Simulation summary

Q: What does PET-OMat-S (machine-learned potential) give for CsCl-type CoSi (Pm-3m) (-0.75% biaxial strain in the (001) plane)?
A: The volume per atom is 10.8 Å^3/atom.

Task: estimate the PBEsol result for ordered Cd0.6Zn0.4Te (R3m, #160) (+1.5% axial strain in the [11-20] direction).
Answer: volume per atom 31.8 Å^3/atom

Task: estimate the PET-OMat-S (machine-learned potential) result for K3Na6As2P (Immm, #71) ((010) plane strained biaxially by +3%).
Answer: volume per atom 26.2 Å^3/atom

Task: estimate the SOGGA result for LuCoSi (P4/nmm).
Answer: volume per atom 15.8 Å^3/atom

Task: estimate the LDA result for ScAu2Al (Fm-3m, #225).
Answer: volume per atom 16.8 Å^3/atom

Task: estimate the rVV10 result for PdNi4AlP (P4/mmm, #123).
Answer: volume per atom 12.5 Å^3/atom

Q: What does rMS-RPBEl give for Sc2InAlN4 (R-3m) (-0.75% biaxial strain in the (0001) plane)?
A: The volume per atom is 11.1 Å^3/atom.

Task: estimate the HSE06 result for indium(III) sulfide (R-3c, #167) ((11-20) plane strained biaxially by -3%).
Answer: volume per atom 21.5 Å^3/atom
Experimentally, unstrained In2S3 (R-3c) has a volume of 21.83 Å³/atom (diffraction).